Simulation summary

With revPBE, we obtain for rhombohedral Bi2Te3 [R-3m] (remark: it relaxed far from the starting structure) a static dielectric constant of 48.1. As measured, Bi2Te3 (R-3m) has a static permittivity of 360 (rhombohedral layered (tetradymite type), in the basal plane, earlier optical experiment quoted).
Calculations on monazite-type CePO4 with rev-vdW-DF2 yield a m_spin(Ce) of 0.94 μB.
Calculations on Bi4Ge3O12 [I-43d] (on the r2SCAN structure) with HISS yield a calculated electronic band gap of 5.61 eV. In experiments on Bi4Ge3O12 (I-43d), the band gap is 4.1 eV (eulytite, 298 K, approximate).
Calculations on hexagonal YAlO3 with PBE0 yield a calculated electronic band gap of 6.10 eV.
Calculations on Cs2AgVS4 [Fddd] with vdW-DF2 yield a volume of 33.7 A^3/atom. When it is measured, the volume is 30.87 Å³/atom (diffraction).
With DFT (r2SCAN), we obtain for YRh2 [Fd-3m] a volume of 17.6 A^3/atom. Measurements on it find a volume of 17.29 Å³/atom (diffraction).
With PBE+D3, we obtain for cubic Sc2O3 [Ia-3] an a-axis lattice constant of 9.828 angstrom. In experiments on it, a = 9.847 Å (bixbyite).
Calculations on HoIr [Pm-3m] with revPBE yield an a-axis lattice constant of 3.429 angstrom. In experiments on it, a = 3.383 Å (CsCl type).